Fe [I4/mmm, tetragonal]
functional: r2SCAN
N(E) within ~0.4 eV of EF: 1.115 states/eV per atom
largest atomic spin magnetic moment: 2.163 μB
expt.: Fe (γ, Fm-3m): ordered moment 0.7 μB (for Fe, neutron diffraction)

wurtzite InN [P63mc, hexagonal], ε_biax = +1% in the (11-20) plane, all other strains zero
functional: LDA
computed energy gap: 0.00 eV
expt.: unstrained InN (P63mc): band gap 0.7 eV (photoluminescence)